Sr2ZrSnO6 in I4/m, No. 87, -0.8% (100) biaxial strain
functional: MACE-MPA-0 (machine-learned potential)
cell volume per atom: 13.9 Å³ per atom

ordered Ta0.5Nb0.5P in Pc, No. 7, ordered, space group Pc, 75% unlike pairs
functional: LAK
remark: doubtful: it includes the strain energy of another functional's geometry
relative energy vs. C2 ordering: 0.147 meV per atom

PbO in Pmn21, on the lattice of SnO
functional: MS2
electron effective mass m*: 0.26 m_e

Hf2GeSiO8 in Cmm2, No. 35
functional: PBE
electron effective mass m*: 0.62 m_e

w-AlN, +1% biaxial (0001) strain at constant perpendicular cell length
functional: PBEsol
static dielectric constant ε0: 8.9
observed: unstrained AlN (2H, P63mc): static permittivity = 8.5

ordered Ta0.4Nb0.6N in R-3m, No. 166
functional: PBEsol
cell volume per atom: 10.5 Å³ per atom

rhombohedral BN
functional: HSE06@PBE
theoretical energy gap: 5.36 eV
observed: optical gap = 5.95 eV (3-layer polytype, 8 K, micro-photoluminescence)

Ag2Hf2O5 in P4/mmm, No. 123
functional: revTPSS
remark: doubtful: it includes the strain energy of another functional's geometry
E_f: -2.05 eV per atom

TiSi3O8 in P3m1, No. 156, +4.5% biaxial (10-10) strain at constant perpendicular cell length
functional: r²SCAN
remark: doubtful
electron effective mass m*: 6.04 m_e

LiBiCr4O8 in I-4m2, No. 119, uniaxially strained by +3.6% along [100]
functional: PW91
magnetic moment: 0.00 μ_B/atom

OsBC in P63mc, No. 186
functional: PET-OMat-S (machine-learned potential)
remark: without LO-TO splitting
top zone-centre optical mode: 842 cm⁻¹

NaCl-type HfC, +1% biaxial (110) strain at constant perpendicular cell length
functional: PET-MAD-S 1.6 (machine-learned potential)
elastic strain energy: 4.168 meV per atom
average in-plane stress (tensile positive): 5.261 GPa

SnGeO2 in P4/nmm, +3% uniaxial strain along [110], other dimensions held
functional: PBE0@PBE
theoretical direct band gap: 3.247 eV

BaFe3NiC in P6/mmm, No. 191
functional: PBE
E_f: 0.29 eV per atom

Cu4In3GaO8 in P2/m, No. 10
functional: r2SCAN0
theoretical energy gap: 2.76 eV

SnSi2Ge3 in P3m1, No. 156, at p = 1 GPa
functional: GFN1-xTB (tight binding)
cell volume per atom: 24.3 Å³ per atom

Pb4P2S5Te2 in R-3m, No. 166
functional: r2SCAN+rVV10
cell volume per atom: 25.1 Å³ per atom

Zn2SnSiO6 in R3, No. 146
functional: MACE-MPA-0 (machine-learned potential)
remark: without LO-TO splitting
top zone-centre optical mode: 659 cm⁻¹

MgZn4O5 in Imm2, +2.4% uniaxial strain along [010]
functional: PBEsol
cell volume per atom: 11.9 Å³ per atom

ordered ZnSe0.875Te0.125 in R3m, No. 160
functional: Stillinger-Weber (force field)
remark: without LO-TO splitting
top zone-centre optical mode: 332 cm⁻¹

GaBN2 in P-62m, at 0.5 GPa
functional: r2SCAN+rVV10
lattice constant a: 4.925 Å
lattice parameter c: 6.343 Å
mass density: 4.058 g cm⁻³
average nearest-neighbor distance: 1.558 Å
shortest Ga–X distance (X in the first shell): 1.771 Å
maximum first-shell bond length around gallium: 1.912 Å

AlBN2 in R3m, +2% biaxial strain in the (0001) plane
functional: WC
electron effective mass m*: 0.41 m_e

LuSmIn2 in Fm-3m, No. 225
functional: PBE+U
remark: not the ground state
electronic density of states near the Fermi level (within about 0.2 eV): 2.334 states/eV per atom
mean magnitude of the group velocity on the Fermi surface: 1.626 10⁵ m/s
spin polarization near EF: 74.16 %
maximum atom-resolved spin moment: 5.499 Bohr magnetons

cubic PbTiO3 in Pm-3m, No. 221
functional: PBE
bulk elastic modulus: 174 GPa
observed: PbTiO3 (tetragonal perovskite, P4mm): bulk modulus = 88 GPa (single crystal, Brillouin light scattering)